{"formula": "beta-indium monoselenide", "sg": "P6₃/mmc", "case": "-3% equibiaxial strain in (0001)", "xc": "r2SCAN+D3(BJ)-ATM", "remark": "without LO-TO splitting", "highest optical phonon frequency at Γ [1/cm]": 240, "experiment": "unstrained InSe (P63/mmc): highest zone-centre phonon = 227 cm⁻¹ (micro-Raman at room temperature)"}